How well do first-principles methods describe Ba7B4Se13 (C2/c)?

Volume. Calculations give 28.74 Å³/atom with r2SCAN+rVV10. Measurements give 28.81 Å³/atom (diffraction).